{"compound": "cubic Hf2LaKO6", "space_group": "Fm-3m, cubic", "method": "PBE", "V/N [Å³/atom]": 14.1}
{"compound": "hexagonal Co3Ti3Ge2Si", "space_group": "P-6, hexagonal", "system": "+2% equibiaxial strain in (0001)", "method": "PBE", "theoretical band gap [eV]": 0.00}
{"compound": "AlN", "space_group": "F-43m", "system": "at 3 GPa", "method": "LDA", "theoretical lowest direct bandgap [eV]": 4.155, "lab value": "AlN (F-43m): smallest direct gap 5.93 eV (film, spectroscopic ellipsometry)"}
{"compound": "tetragonal GaAlP2", "space_group": "P-4m2, tetragonal", "method": "PBEsol", "remark": "without LO-TO splitting", "ω_max(Γ) [cm⁻¹]": 434}